PBEsol predicts that a neutral V_Hf center in rhombohedral C2HfN3Ti4 (#160) (supercell of 40 atoms) has a density of states within about 0.4 eV of the Fermi energy of 0.277 states/eV per atom.

r²SCAN-L predicts that a neutral Ti_Ga center (next to 1 Hf and 8 Ti) in orthorhombic ordered Hf0.5Ti1.5Ga (#26) (supercell of 24 atoms) has a density of states within about 0.4 eV of the Fermi energy of 1.165 states/eV per atom.

HSE06 predicts that Zr2Ti3C5 (Immm) has a density of states within about 0.4 eV of the Fermi energy of 0.107 states/eV per atom.

OFR2 gives cubic RhSn2 (#225) a density of states within about 0.4 eV of the Fermi energy of 0.396 states/eV per atom.

rev-vdW-DF2 predicts that RuIrCu2Al8 (P422) has a density of states within about 0.4 eV of the Fermi energy of 0.442 states/eV per atom.

HSE06+D3(BJ) gives Hf3ZrS7Te (P3m1) (remark: doubtful) a density of states within about 0.4 eV of the Fermi energy of 0.127 states/eV per atom.

BEEF-vdW gives Br substituting for Se (6-fold site) in Nb6SnSe8 (P-3) (1 in 16) (remark: doubtful: the average over energy may be far from the value at the Fermi level itself, and can even change the other way) a density of states within about 0.4 eV of the Fermi energy of 0.339 states/eV per atom.

Experiment gives MnPt5P (P4/mmm) an ordered moment of 3.051 μB (for Mn, 9 K, powder neutron diffraction). r2SCAN gives MnPt5P (P4/mmm) a density of states within about 0.4 eV of the Fermi energy of 0.407 states/eV per atom, a spin polarisation in the vicinity of the Fermi level of 21.72 % and a maximum local spin moment of 4.276 Bohr magnetons.